DFT results

We ran r2SCAN+rVV10 on LaRuSi₃ (I4mm, no. 107) and found that its particle elongation (Gibbs–Wulff construction) is 1.15, its flatness of the equilibrium crystal shape is 1, its percentage of total facet area from the dominant form in the equilibrium morphology is 38 %, its average surface energy γ_avg of the Wulff particle is 1.644 J m⁻², its nanoparticle formation energy (size 5 nm) is -0.511 eV atom⁻¹ and its equilibrium morphology sphericity is 0.96.
We ran r2SCAN+rVV10 on HfPS (Immm, no. 71) and found that its shear modulus is 87 GPa and its Young's modulus (Y) is 213 GPa.
We ran r²SCAN on ScHfRu2 (Fm-3m) and found that its ρ is 10.71 g/cm³, its signed distance to the hull of all other phases (positive above) is -7 meV per atom, its cohesive energy is 6.51 eV atom⁻¹ and its electronic density of states at the Fermi level N(EF) is 0.43 per eV per atom.
When the (001) surface plane of Ti₈Si (C2/m, no. 12) is calculated with PBEsol, the γ_surf is 2.1 J m⁻².
As measured, InVO4 (Cmcm) has a volume of 13.53 Å³/atom (diffraction). We ran HSE06 on InVO4 (P-1) and found that its volume per atom is 11 Å3/atom.
We ran r²SCAN on Fe3Co4Si (R-3m) (elements: metals) and found that its formation energy E_f of the most favorable swap defect between two different elements is 0.03 eV.
When PtVO₄ (I4₁md, no. 109) is calculated with HSE06, the calculated VBM–CBM gap is 2.1 eV.
We ran r2SCAN+rVV10 on ScSbS3 (R3m) and found that its ρ is 3.85 g/cm³, its signed distance to the hull of all other phases (positive above) is 79 meV per atom and its cohesive energy is 4.44 eV atom⁻¹.
When the (10-12) surface of Th5Pb3 (P63/mcm) is calculated with r²SCAN, the γ_surf is 1.1 J m⁻².
We ran HSE06 on Sb₆O₈S (R3̄, no. 148) and found that its calculated VBM–CBM gap is 2.8 eV.
When LaTiSbO₆ (P312, no. 149) is calculated with r2SCANh, the formation enthalpy is -2.9 eV atom⁻¹.
In experiments on PbO (Pbcm), the volume is 19.08 Å³/atom (diffraction). When beta-plumbous oxide (Pbcm, no. 57) is calculated with rev-vdW-DF2, the volume per atom is 20 Å3/atom.
We ran r2SCAN+rVV10 on Sc2NiAl4Si2 (I4/mmm) and found that its net spin moment is 0.0 μB/atom.
We ran r2SCANh on Y17BiIr6O36 (P1) and found that its formation enthalpy is -3.0 eV atom⁻¹.
When Sm₂SeS₂ (Immm, no. 71) is calculated with r2SCAN+rVV10 (remark: 4f moments left out), the net spin moment is 0.0 μB/atom.
When As replacing Te (As_{Te}) in Te₇O₆F₃₀ (R3̄, no. 148) is calculated with the study of a defect (r2SCAN+rVV10, along one configuration coordinate), the defect luminescence FWHM at 300 K is 0.71 eV and the Huang-Rhys factor of the defect is 26.4.
We ran r²SCAN on K₃AuSn₄ (Pmmn, no. 59) and found that its ρ is 4.41 g/cm³, its signed distance to the hull of all other phases (positive above) is -41 meV per atom and its cohesive energy is 2.74 eV atom⁻¹.
When LaScIr (P4/nmm, no. 129) is calculated with r²SCAN, the ρ is 8.73 g/cm³, the signed distance to the hull of all other phases (positive above) is 8 meV per atom, the cohesive energy is 5.79 eV atom⁻¹ and the electronic density of states at the Fermi level N(EF) is 1.08 per eV per atom.
We ran r2SCAN+rVV10 on Sc₅Ge₃ (P6₃/mcm, no. 193) and found that its formation enthalpy is -0.9 eV atom⁻¹.
When the (101) surface plane of CaNi₆Zn₆ (Immm, no. 71) (spin-restricted) is calculated with r²SCAN, the γ_surf is 1.5 J m⁻².
We ran r²SCAN on the (31̄2̄1) surface plane of Fe₁₂Rh (R3̄, no. 148) and found that its vacuum work function is 4.1 eV.
We ran HSE06 on Ca₃Ga₂O₆ (Pmc2₁, no. 26) and found that its calculated Eg^dir is 4.58 eV.
When TiGeSi (Fdd2, no. 43) is calculated with r²SCAN, the mean formation energy of a set of vacancies is 1.89 eV.
We ran HSEsol on SrMg₈Hg₃Se₁₂ (P1, no. 1) and found that its net spin moment is 0.0 μB/atom.
When PtZn₇Ge₈As₁₂P₄ (P1, no. 1) is calculated with r²SCAN, the bulk elastic modulus is 74 GPa.
When RbYO₂ (R3̄m, no. 166) is calculated with an estimate of Ce³⁺'s light (PBEsol ΔSCF and a learned potential's force constants), the Ce(III) luminescence Stokes shift (est.) is 0.27 eV and the estimated FWHM of each of the two Ce³⁺ emission bands at 300 K is 223 meV.
In experiments on ZnAl2O4 (Fd-3m), the density is 4.62 g/cm³ (gahnite, 298 K). We ran r²SCAN on zinc aluminate spinel (Fd3̄m, no. 227) and found that its ρ is 4.62 g/cm³, its signed distance to the hull of all other phases (positive above) is -66 meV per atom and its cohesive energy is 5.75 eV atom⁻¹.
We ran r²SCAN on a dilute S solute in Ta5NbC4 (C2/m) and found that its solution energy of S on the C site is 0.84 eV, its enthalpy of solution of S substituting for C at the solubility limit is 2.67 eV and its volume change per S atom substituting for C is 9.6 Å3.
When the (211) surface of Al2SiSe (I-42d) is calculated with r²SCAN, the γ_surf is 0.8 J m⁻².
When LiNb₃Cl₈ (Cmce, no. 64) is calculated with r²SCAN, the formation enthalpy is -1.6 eV atom⁻¹.
In experiments on YBO3 (Cmcm), the volume is 10.89 Å³/atom (diffraction). When YBO3 (Cmcm) is calculated with r²SCAN, the volume per atom is 11 Å3/atom.
When the (201) surface plane of Hf₂Ni₂Pd (P4/mbm, no. 127) is calculated with r²SCAN (remark: on (201), O next to Hf, H to Hf and Ni), the energy barrier for H₂O dissociation from the molecularly adsorbed state (r²SCAN) is 0.25 eV and the transition-state (TS) energy for H₂O splitting at the r2SCAN level is -0.791 eV.